Computed values

chalcopyrite lithium gallium telluride in I-42d, under 1 GPa pressure by LDA => electron effective mass 0.44 m_e
iridium diselenide (IrSe2) in P42/mnm by SCAN => calculated band gap 0.00 eV [observed: IrSe2 (Pnma): optical gap = 1.0 eV (300 K, direct, approximate)]
antifluorite lithium telluride by PBEsol => highest zone-centre vibration of the computed cell 399.1 cm⁻¹, Poisson's ratio (Hill average) 0.222, longitudinal speed of sound in a polycrystal 3.868 km/s, transverse speed of sound in a polycrystal 2.313 km/s, elastic Debye temperature 270.6 K
zinc silicon nitride (ZnSiN2) in R-3m, uniaxial strain ∥ [1-100]: -3% by PBEsol => calculated band gap 2.19 eV
GaInScN3 in P3m1 by PW91 => calculated band gap 1.64 eV
In3STe2 in P-3m1 by PET-OMAD-S (machine-learned potential) (remark: without LO-TO splitting) => highest zone-center phonon 143 cm-1
rock-salt YS in Fm-3m by PBEsol => volume 20.3 Å³/atom [observed: volume = 20.65 Å³/atom (diffraction)]
NiTiSi in F-43m by PBEsol => elastic constant C44 109.3 GPa, Poisson's ratio (Hill average) 0.254, longitudinal speed of sound in a polycrystal 7.565 km/s, transverse speed of sound in a polycrystal 4.342 km/s, elastic Debye temperature 596.0 K